Calculated properties

rhombohedral SrAl<sub>2</sub>B<sub>2</sub>Se<sub>7</sub> (R32) / MACE-MPA-0 (machine-learned potential) (remark: without LO-TO splitting) / top optical phonon 690 cm-1
hexagonal TiO<sub>2</sub> (P6<sub>2</sub>22) / GGA-PBE / lowest optical phonon at the zone centre (negative if imaginary) 11.80 cm⁻¹
rhombohedral LuCoMnO<sub>4</sub> (R3m), ε<sub>biax</sub> = -4.5% in the (0001) plane / GGA-PBE / density of states within about 0.2 eV of the Fermi level 0.186 states/eV per atom / spin polarisation near the Fermi level -63.58 % / largest spin moment on one atom 3.414 μB / mean in-plane stress, positive in tension -12.19 GPa
trigonal VSnS<sub>3</sub>Se (P3m1) / MACE-MPA-0 (machine-learned potential) (remark: doubtful: it includes the strain energy of another functional's geometry) / energy of formation -0.5 eV/atom
trigonal Ta<sub>2</sub>CoCuSn<sub>2</sub> (P3m1) / PET-OMat-S (machine-learned potential) / lowest optical phonon at the zone centre (negative if imaginary) 96.72 cm⁻¹
tetragonal LiZnPS<sub>4</sub> (I-4) / PBE0@PBE / computed band gap 4.6 eV; vs lab value: optical gap = 3.38 eV (at an unstated temperature)
BiSbSe2Te, sheet, +3% biaxial strain in its plane / GGA-PBEsol / lowest optical phonon at the zone centre (negative if imaginary) 45.84 cm⁻¹
tetragonal Mn<sub>2</sub>CuAuIn<sub>8</sub> (P422) / GGA-PBEsol / net moment 0.0 μB/atom
orthorhombic Ba<sub>2</sub>CaHf<sub>3</sub>O<sub>9</sub> (Amm2) / LAK (remark: doubtful: it includes the strain energy of another functional's geometry) / energy of formation -3.7 eV/atom
monoclinic Mg<sub>2</sub>Cd<sub>3</sub>SeTe<sub>4</sub> (Cm), -1.5% uniaxial deformation along [010] / GGA-PBE / computed band gap 1.0 eV
hexagonal Co<sub>3</sub>Ag (P-6m2), with the lattice vectors of Co<sub>3</sub>Pd / WC / net moment 1.2 μB/atom
monoclinic B<sub>2</sub>SbAs (Pm) / HSE06@PBE / computed smallest direct gap 1.375 eV
orthorhombic Hg<sub>4</sub>SSe<sub>2</sub>Te (Amm2) / LDA / density 8.118 g/cm³ / mean distance to the nearest neighbour 2.599 Å / lattice constant a 4.324 Å / lattice constant b 8.667 Å / lattice constant c 12.22 Å / mean distance from the Hg site to its 4 nearest neighbours 2.652 Å
CoNiSiO4 (P21/c) / PBE+U / net moment 0.0 μB/atom
rhombohedral InSn (R-3m) / revTPSS / density of states within about 0.2 eV of the Fermi level 0.474 states/eV per atom / mean Fermi velocity 13.46 10⁵ m/s / energy relative to the C2/m structure 1.69 meV/atom
15R-SiC (R3m), ε<sub>biax</sub> = -1% in the (0001) plane / mBJ / hole mass (harmonic mean over directions) 0.707 m_e; vs lab value: unstrained SiC (phase not stated): hole mass = 1 m_e (mean value)
orthorhombic FePdNi (Imm2), -1% uniaxial deformation along [010] / GGA-PBEsol / longest distance from Fe to its first shell of neighbours 2.817 Å / mean transverse strain 0.455 %
orthorhombic Al<sub>2</sub>O<sub>3</sub> (Pnnm), P = 4 GPa / GGA-PBEsol / mean electron mass 0.41 m_e
tetragonal Ba<sub>3</sub>ZrTi<sub>2</sub>O<sub>9</sub> (P4/mmm) / r²SCAN / mean electron mass 0.71 m_e
SnSiS<sub>2</sub>Se<sub>2</sub>, 2D slab / r²SCAN / energy of formation -0.4 eV/atom
trigonal CdHgSeTe (P3m1), ε<sub>biax</sub> = -1% in the (0001) plane / PBE+SOC / energy relative to the unstrained cell 1.489 meV/atom / mean in-plane stress, positive in tension -0.710 GPa
rhombohedral Pb<sub>2</sub>SSe (R-3m) / GGA-PBE / volume 28 Å³/atom
R8 Si (R-3), P = 5 GPa / GGA-PBE / lowest optical phonon at the zone centre (negative if imaginary) 116.8 cm⁻¹
rhombohedral Sc<sub>2</sub>MgHfO<sub>6</sub> (R-3), P = 3 GPa / GGA-PBEsol / computed smallest direct gap 4.561 eV
Ag2Cu3InSn2 (Pm), +3% shear strain between [001] and [010] / PET-MAD-S 1.6 (machine-learned potential) / energy relative to the unstrained cell 1.117 meV/atom / shear stress 0.644 GPa
Sr2TiNbO6 (P4/mmm), +1.6% uniaxial strain along [100], other dimensions held / GGA-PBE / computed band gap 0.0 eV
tetragonal MnSe (I-4m2), ε<sub>biax</sub> = -3.6% in the (110) plane / GGA-PBE / volume 24 Å³/atom; vs lab value: unstrained MnSe (P63mc): volume = 24.70 Å³/atom (diffraction)
GaTe, 2D slab, biaxial strain ε<sub>∥</sub> = +2.4% / LDA (remark: without LO-TO splitting) / top optical phonon 288 cm-1
monoclinic KSc<sub>2</sub>AgTe<sub>4</sub> (P2/m) / PET-MAD-S 1.6 (machine-learned potential) / lowest optical phonon at the zone centre (negative if imaginary) -33.65 cm⁻¹
Ga3BSb4 (R3m) / GGA-PBEsol / density 5.684 g/cm³ / mean distance to the nearest neighbour 2.502 Å / lattice constant a 4.167 Å / lattice constant c 41.20 Å / mean distance from the B site to its 4 nearest neighbours 2.442 Å
TaVW2 (P2/m) / GGA-PBE / mean distance from the Ta site to its 14 nearest neighbours 2.934 Å
monoclinic ScIn<sub>3</sub>Al<sub>2</sub>N<sub>6</sub> (Cm), applied [100]–[010] shear of +2.4% / GGA-PBEsol / energy relative to the unstrained cell 1.409 meV/atom / shear stress 1.398 GPa